First-principles data

rev-vdW-DF2 gives GeSb2Te4 (R3m) a volume of 31.7 Å³/atom.

r²SCAN predicts that KRuO3 (R-3) has a volume of 14.4 Å³/atom.

GGA-PBEsol predicts that Mg4In3Ga (P4/mmm) has a volume of 21.4 Å³/atom.

PET-OMAD-S (machine-learned potential) predicts that RbKCu2C4 (P-4m2) (P = 2 GPa) has a volume of 20.5 Å³/atom.

mBEEF predicts that Ru2PtAl3 (P4/mmm) has a volume of 13.3 Å³/atom.

SevenNet-l3i5 (machine-learned potential) predicts that Ru2Hf2C3 (C2/m) (+1.5% axial strain in the [001] direction) has a volume of 12.6 Å³/atom.

r²SCAN predicts that Zr3Ga4 (Immm) has a volume of 18.7 Å³/atom.

r2SCAN+rVV10 predicts that MoO3 (Cmcm) has a volume of 12.2 Å³/atom. Measurements on MoO3 (Pnma) find a volume of 12.68 Å³/atom (diffraction).

GGA-PBEsol predicts that Zr5Ge3 (P63/mcm) (+1% equibiaxial strain in (0001)) has a volume of 19.6 Å³/atom.

SevenNet-0+D3(BJ) (machine-learned potential) gives Ba3Sr2Nb4O15 (P3m1) a volume of 14.3 Å³/atom.

PET-OMat-S (machine-learned potential) predicts that Mg4SSe2Te (C222) (-1.6% axial strain in the [001] direction) has a volume of 27.5 Å³/atom.

GGA-PBEsol gives BaAgZn2 (R-3m) a volume of 24.7 Å³/atom.

r2SCAN+D3(BJ) predicts that Zr5SSe5Te4 (P3m1) has a volume of 27.2 Å³/atom.

AM05 predicts that SrAuP (I-4m2) has a volume of 22.7 Å³/atom.

BEEF-vdW gives In3AlAs2Sb2 (P-4m2) (+3.6% axial strain in the [100] direction) a volume of 32.2 Å³/atom.

MACE-MPA-0 (machine-learned potential) gives Al2TiO5 (Pnnm) (P = 10 GPa) a volume of 11.3 Å³/atom.

GGA-PBEsol gives Fe3AlGe2 (P6/mmm) (spins alternating (0001) planes) a volume of 13.9 Å³/atom.

r²SCAN predicts that Ca3SiO (Pnma) (at 4.5 GPa) has a volume of 19.7 Å³/atom. When Ca3SiO (Pnma) at ambient pressure is measured, the volume is 20.98 Å³/atom (diffraction).

GGA-PBEsol predicts that Sr2Au4AgSn3 (P-4m2) (+1% equibiaxial strain in (001)) has a volume of 24.2 Å³/atom.

HSE predicts that MgCoGe (P4/nmm) has a volume of 15.2 Å³/atom.

PET-MAD-S 1.6 (machine-learned potential) predicts that TaV6 (I4/mmm) has a volume of 14.2 Å³/atom.

GGA-PBEsol predicts that Cd3Be2Se5 (Imm2) has a volume of 23.0 Å³/atom.

PET-OMat-S (machine-learned potential) gives TiReFe4 (F-43m) a volume of 12.2 Å³/atom.

MACE-MPA-0 (machine-learned potential) gives Al4BN4Sb (R3m) a volume of 12.2 Å³/atom.